First-principles data

[r²SCAN, at 300 K with vibrations] Ge1 O5 Sc2 (C2/c): V(300 K) from r2SCAN with phonon contributions = 12.79 A^3/atom; vs measured: volume 12.69 Å³/atom (diffraction)
[r²SCAN+rVV10, at 300 K with vibrations] Li4 P2 Zn1 (Cc): V(300 K) from r2SCAN with phonon contributions = 14.53 A^3/atom
[r²SCAN, at 300 K with vibrations] dinickel boride (I4/mcm): V(300 K) from r2SCAN with phonon contributions = 8.64 A^3/atom; vs measured: volume 8.82 Å³/atom (diffraction)
[r²SCAN, at 300 K with vibrations] As36 Pd5 Ru7 (P-3): V(300 K) from r2SCAN with phonon contributions = 19.65 A^3/atom
[r²SCAN, at 300 K with vibrations] Sc3Ni2Os4 (I41/amd): V(300 K) from r2SCAN with phonon contributions = 15.72 A^3/atom
[r²SCAN, at 300 K with vibrations] elemental silicon: V(300 K) from r2SCAN with phonon contributions = 20.28 A^3/atom; vs measured: volume 20.02 Å³/atom (298 K, diffraction)
[r²SCAN, at 300 K with vibrations] CrNi (P4/mmm): V(300 K) from r2SCAN with phonon contributions = 11.80 A^3/atom
[r²SCAN, at 300 K with vibrations] Al3 O6 Sc1 (C2/m): V(300 K) from r2SCAN with phonon contributions = 14.84 A^3/atom